Q: What does PET-OMat-S (machine-learned potential) give for Mg4IrCu intermetallic (space group I422)?
A: The formation energy is -0.3 eV per atom.

Q: What does HSE12s+SOC give for ordered In0.25Al0.75 (space group C2/m)?
A: The volume is 19 Å³ per atom.

Q: What does DFT-LDA give for lanthanum platinum germanide (La2PtGe3) (space group Imm2)?
A: The density of states within about 0.2 eV of the Fermi level is 0.489 states/eV per atom.

Q: What does DFT-LDA give for WTa intermetallic (space group Fd-3m)?
A: The density of states within about 0.2 eV of the Fermi level is 0.661 states/eV per atom.

Q: What does HSE06 hybrid DFT give for BaCd2AuZn intermetallic (space group I4mm) (in the BaMg2AuZn lattice)?
A: The density of states within about 0.2 eV of the Fermi level is 0.518 states/eV per atom.

Q: What does DFT (PBEsol) give for rubidium cobalt selenide (RbCoSe2) (space group I-4m2)?
A: The elastic constant C33 is 45.09 GPa, the elastic constant C44 is 23.91 GPa, the Poisson's ratio (Hill average) is 0.261, the longitudinal speed of sound in a polycrystal is 3.662 km/s, the transverse speed of sound in a polycrystal is 2.083 km/s and the elastic Debye temperature is 237.9 K.

Task: estimate the DD-r2SCANH result for copper niobium oxide (CuNbO3) (space group C2/m).
Answer: calculated smallest direct gap 2.520 eV
In experiments on CuNbO3 (C2/m), the smallest direct gap is 2.09 eV (powder, diffuse reflectance).

Task: estimate the AM05 result for ordered Sn0.25Si0.75 (space group Cmcm) (-1.5% (100) biaxial strain).
Answer: calculated band gap 0.0 eV